With PET-OMat-S (machine-learned potential), we obtain for Cd₃HgSn₄S₄ (No. 8) (remark: doubtful: the cells may differ in a second way, such as a distortion that only some of them made, so their differences needn't come from the stated change) a volume of 26 Å3/atom.
Calculations on Li₂NaTa₃O₉ (No. 164) with DFT (LDA) yield a volume of 12 Å3/atom.
Calculations on CaTiF₅ (No. 15) with DFT-PBEsol yield a volume of 15 Å3/atom. In the lab, it shows a volume of 14.94 Å³/atom (293 K, diffraction).
Calculations on ordered Sc₀.₂Ga₀.₈N (No. 119) with PET-OMat-S+D3(BJ) (machine-learned potential) yield a volume of 12 Å3/atom.
With MACE-MPA-0 (machine-learned potential), we obtain for Ca₂AuAs (No. 225) a volume of 24 Å3/atom.
Calculations on KVCl₆ (No. 216) with AM05 yield a volume of 31 Å3/atom.
Calculations on PdAu₂In (No. 123) with PET-OMAD-S (machine-learned potential) yield a volume of 17 Å3/atom.
With MACE-MPA-0 (machine-learned potential), we obtain for HfTaNbC2 (Imm2) (-1% biaxial strain in the (001) plane) a volume of 14 Å3/atom.
Calculations on Si5C (P3m1) (+1.6% biaxial strain in the (0001) plane) with Tersoff (force field) yield a volume of 17 Å3/atom.
Calculations on RbZnSbCl₆ (No. 149) with AM05 yield a volume of 32 Å3/atom.
Calculations on SrSn2Sb2 (C2/m) with optB88-vdW yield a volume of 35 Å3/atom.
Calculations on AgCr₄NiS₈ (No. 216) with DFT-PBEsol (remark: doubtful) yield a volume of 16 Å3/atom.